First-principles data

DFT (PBEsol) run on Ru2AuAl3 intermetallic, slab cut parallel to the (110) plane, film thickness ~11 Å, plane indexed on the ordered lattice, In replacing the outermost Al atoms finished: work function = 4.4 eV
HSE06 hybrid DFT run on Zn4SSe2Te (#38), substitutional In on the Zn site (InZn) (next to 2 Se and 2 Te), 1-in-16 replacement finished: calculated widest gap near the Fermi level = 1.419 eV, calculated gap between filled and empty levels = 0.000 eV
r2SCAN meta-GGA run on niobium cobalt boride NbCoB2 (#62) finished: lattice constant a = 5.911 Å, lattice constant b = 3.155 Å, lattice constant c = 8.133 Å, density = 7.595 g/cm³, mean distance to the nearest neighbour = 2.028 Å, shortest distance between two atoms = 1.862 Å [lab value: a = 6.057, b = 3.127, c = 8.215 Å (diffraction, on the paper's own axes)]
HSE06 hybrid DFT run on lead fluoride PbF3 (#225), (0 0 1) face, thickness t = 9.0 Å finished: surface energy = 0.2 J/m2